formula & space group & case & lab value & functional & remark & result \\
\hline
Hf2ZrTiN4Br4 & Fmm2 & - & - & SCAN & doubtful & hole mass (harmonic mean over directions) 0.571 m_e \\
3R-niobium(IV) sulfide & R3m & nanosheet, layer number N = 1 & - & r2SCAN+D3(BJ) & - & cleavage energy 0.4 J/m2 \\
TiTaSi2 & Immm & (100) surface, 3.6 Å film & - & WC & doubtful: it includes the strain energy of another functional's geometry & surface energy 2.3 J/m2 \\
sodium iron arsenide(100) slab & P4/nmm & 9.8 Å thick film & - & DFT-PBEsol & doubtful & density of states within about 0.2 eV of the Fermi level 0.936 states/eV per atom \\
CoFeNi(100) slab & Imm2 & 4.8 Å thick film & - & SevenNet-l3i5 (machine-learned potential) & - & surface energy 2.6 J/m2 \\
Ge2Se7Sn2Te & - & nanosheet & - & DFT (LDA) & doubtful: it includes the strain energy of another functional's geometry & energy of mixing from SnGeSe4 and SnGeTe4 as such sheets 14.80 meV/atom \\
CdCl2-type CoCl2 & R-3m & sheet, 5 layers & - & r2SCAN+rVV10 & - & ionization potential 6.9 eV \\
GeSi3 & P2/m & - & - & PBE0@PBE & - & theoretical band gap 1.3 eV \\
GaHf2Sb3 & P-4m2 & Pb replacing Ga, on 1 of 4 sublattice sites & - & DFT-PBEsol & - & substitution energy 1.3 eV \\
Li2O & Fm-3m & (111) surface, 13.4 Å film & - & rigid-ion Morse (force field) & - & surface energy 0.7 J/m2 \\
CNbOV(11-20) slab & R3m & 9.1 Å thick film & - & PBEsol+U & - & work function 3.9 eV \\
SnTi2(11-20) slab & P63/mmc & 9.4 Å thick film & - & DFT-PBE & - & work function 4.0 eV \\
Ga3AlN4 & Cm & (010) surface, 4.7 Å film & - & DFT-PBE & - & ionization potential 5.5 eV \\
MgSb2O6 & P42/mnm & (100) surface, 7.0 Å film & - & DFT-PBE & - & ionization potential 8.2 eV \\
ruthenia(110) slab & I41/amd & 6.7 Å thick film & bulk RuO2 (P42/mnm): band gap = 0 eV (a metal, no gap) & PW91 & - & theoretical band gap 0.0 eV \\
1T-NiTe2 & P-3m1 & - & - & WC & - & density of states within about 0.2 eV of the Fermi level 0.526 states/eV per atom; mean Fermi velocity 6.044 10⁵ m/s \\
CNZr2(11-20) slab & R-3m & 8.2 Å thick film & - & DFT-r2SCAN & - & theoretical band gap 0.0 eV \\
AuPt(10-10) slab & R-3m & 6.5 Å thick film & - & PET-OMat-S (machine-learned potential) & - & surface energy 1.2 J/m2 \\
CoAl & - & (110) film, about 8 Å thick, with Ge for the outermost Al & - & RPBE & - & density of states within about 0.2 eV of the Fermi level 0.626 states/eV per atom \\
Bi2SiZn(11-20) slab & R3m & 4.5 Å thick film & - & DFT-PBE & - & ionization potential 4.6 eV \\
AsGaInSb & Pmm2 & Pb replacing Ga, on 1 of 8 sublattice sites & - & DFT-PBE & - & substitution energy 0.9 eV \\
CoFe & P-6m2 & (11-20) surface, 7.5 Å film & - & MACE-MPA-0 (machine-learned potential) & - & surface energy 2.3 J/m2 \\
TaMo3 & R-3m & neutral Ta vacancy, 32-atom cell & - & DFT-PBEsol & - & mean outward shift of the defect site's first shell of neighbours -0.057 Å; largest shift of a host atom 0.113 Å \\
KMgAs & Pmmn & neutral K vacancy, under -3% of biaxial strain in the (100) plane (on the ordered crystal's own axes), 24-atom cell & - & DFT-PBE & - & mean outward shift of the defect site's first shell of neighbours -0.060 Å; largest shift of a host atom 0.189 Å \\
Ge5SiSn2 & R3m & - & - & DFT-PBEsol & - & density of states within about 0.4 eV of the Fermi level 0.075 states/eV per atom \\
GaSe & - & neutral Ga vacancy in a sheet, 36-atom cell & - & DFT-PBEsol & - & height between the outermost atoms 5.056 Å; mean outward shift of the defect site's first shell of neighbours -0.659 Å; largest shift of a host atom 1.183 Å \\
AlInN2 & P4/mmm & (110) surface, 8.8 Å film & - & revTPSS & - & electron affinity 3.2 eV \\
diindium trioxide(100) slab & C2/m & 17.4 Å thick film & In2O3 (Ia-3): ionisation energy = 8.15 eV & HSE06@PBE & - & ionization potential 7.4 eV \\
hafnium disilicide & - & film, in (110) orientation,, thickness t ≈ 11 Å & - & DFT-PBE & - & work function 3.2 eV \\
Mg2S3SeZn2 & Cm & Ga replacing Zn (site 2 of 2), (10-10) biaxial strain ε_∥ = +1.6% (ordered-cell indexing), 25% Ga & - & DFT-PBEsol & - & lattice constant a 6.841 Å; lattice constant b 3.984 Å; lattice constant c 13.16 Å; mean distance from the doped site to its 4 nearest neighbours 2.454 Å; change in volume per atom 1.996 % \\
chromium tetraboride(110) slab & Immm & 9.7 Å thick film & - & SevenNet-l3i5 (machine-learned potential) & - & surface energy 2.2 J/m2 \\
C2CuN2S2 & P-1 & - & - & PBE+D3(BJ) & not the ground state; doubtful & magnetic moment 0.1 μB/atom \\